| Formula | Symmetry | Case | Method | Remark | Result | observed |
|---|---|---|---|---|---|---|
| monoclinic Nb10SnPb | C2/m | - | PBEsol+DMFT | - | long-time d-shell moment in the paramagnet (maximum over sites) 0.135 μB; highest instantaneous on-site magnetic moment of the d electrons 1.752 μB; QP mass enhancement 1.115 | - |
| tetragonal Mg2Zn2SeTe3 | P-4m2 | +2.25% shear, axes [100] and [001] | DFT (PBEsol) | - | strain energy 0.868 meV/atom; shear stress component 0.431 GPa | - |
| tetragonal CO2 | P42/mnm | - | rVV10 | without LO-TO splitting | highest Γ-point phonon frequency 2274 cm-1 | CO2 (alpha-CO2 (cubic), Pa-3): highest zone-centre phonon 2344 cm⁻¹ (film, 65 K, infrared transmission spectroscopy) |
| triclinic Ba2B2S5 | P1 | - | DFT (PBEsol) | - | S-wave velocity of the polycrystalline material 1.712 km s⁻¹; Debye temperature derived from elastic moduli 188.8 K | - |
| L12 YAl3 | Pm-3m | - | mBEEF | - | mean atomic volume 18.9 Å³ per atom | - |
| rhombohedral NiCoO2 | R-3m | - | r2SCAN+rVV10 | - | mean atomic volume 9.3 Å³ per atom | - |
| GaAl3N4 | R-3m | +1.5% uniaxial strain along [1-100], other dimensions held | DFT (PBEsol) | - | computed electronic band gap 2.89 eV | Al0.75Ga0.25N (alloy, wurtzite, P63mc): band gap 5.25 eV (film, 300 K, deep-UV photoluminescence) |
| hexagonal CuSn | P6/mmm | - | HSE03 | without LO-TO splitting | highest Γ-point phonon frequency 189 cm-1 | - |
| HfSiCSn | P3m1 | on the lattice of GeSiCSn | DFT (PBEsol) | - | N(E) within ~0.2 eV of EF 0.173 states/eV per atom; average Fermi velocity 5.973 10⁵ m/s | - |
| SrAuSb | P-6m2 | -0.8% uniaxial strain along [11-20] | BEEF-vdW | - | mean atomic volume 29.6 Å³ per atom | unstrained SrAuSb (P63/mmc): volume 27.40 Å³/atom (diffraction) |
| monoclinic ScInAl2N4 | C2/m | +2% (001) biaxial strain, out-of-plane dimension fixed | TPSSh | - | computed smallest direct gap 2.832 eV | - |
| tetragonal IrCuZnGa | I-4m2 | - | DFT-LDA | - | mean atomic volume 12.8 Å³ per atom | - |
| In2GaAs2Sb | P-3m1 | +2.25% shear strain between [0001] and [1-100] | r2SCAN+SOC | - | N(E) within ~0.2 eV of EF 0.426 states/eV per atom; strain energy 1.298 meV/atom; shear stress component 0.833 GPa | - |
| cubic Ir7Rh | Fm-3m | - | PET-OMat-S (machine-learned potential) | - | incompressibility 323 GPa | - |
| tetragonal CaZnGeS4 | I-4 | - | HSE06 hybrid DFT | - | mean atomic volume 22.5 Å³ per atom | - |
| monoclinic Ta2Nb2V2AsP5 | Cm | - | rSCAN | doubtful: it includes the strain energy of another functional's geometry | heat of formation -0.94 eV atom⁻¹ | - |
| PbTe | P63/mmc | -1.2% biaxial strain in the (11-20) plane | revTPSS | - | strain energy 1.808 meV/atom; mean in-plane stress (negative in compression) -0.683 GPa | - |
| Sr2Pd3Ge | R-3m | - | rev-vdW-DF2 | - | mean atomic volume 20.3 Å³ per atom | - |
| monoclinic B5P2AsBi2 | C2 | P = 5 GPa | DFT (PBEsol) | - | mean atomic volume 14.3 Å³ per atom | - |
| tetragonal B2PAs | P-4m2 | - | DFT (PBEsol) | without LO-TO splitting | highest Γ-point phonon frequency 756 cm-1 | - |
| MnNiGa | I4mm | - | r2SCAN meta-GGA | doubtful | mean atomic volume 13.0 Å³ per atom | - |
| trigonal La3YS6 | P3m1 | -0.5% biaxial strain parallel to (11-20) | DFT (PBEsol) | - | strain energy 0.248 meV/atom; mean in-plane stress (negative in compression) -0.324 GPa | - |
| hexagonal Pd2Si | P-62m | - | DFT (PBEsol) | - | heat of formation -0.76 eV atom⁻¹ | formation enthalpy -240.2 kJ/mol |
| tetragonal Na2CdSnS4 | I-4 | - | DD-r2SCANH | - | computed smallest direct gap 3.902 eV | - |